Calculated properties

As measured, NbB2 (P6/mmm) has a Debye temperature of 846 K (polycrystal, calorimetric, low-temperature specific heat).
Task: estimate the PBEsol result for AlB2-type NbB2 (P6/mmm).
Answer: elastic Debye temperature 883.5 K